Simulation summary

crystal; symmetry; system; method; V/N [Å3/atom]; observed
cubic perovskite cadmium metatitanate; -; -; r²SCAN; 11.4; volume 10.55 Å³/atom (diffraction)
CsScS2; P6_3/mmc; pressure: 2 GPa; r²SCAN; 25.0; -
L10 CoNi; P4/mmm; started as P4/mmm; PET-OMat-S (machine-learned potential); 10.8; -
FrCrSe2; R-3m; -; AM05+U; 27.0; -